Computed values

Compound	Case	Method	Mean atomic volume [Å^3/atom]	experiment
t-ZrO2	under 3 GPa	PBEsol	10.9	ZrO2 (P42/nmc) at ambient pressure: volume = 11.13 Å³/atom (diffraction)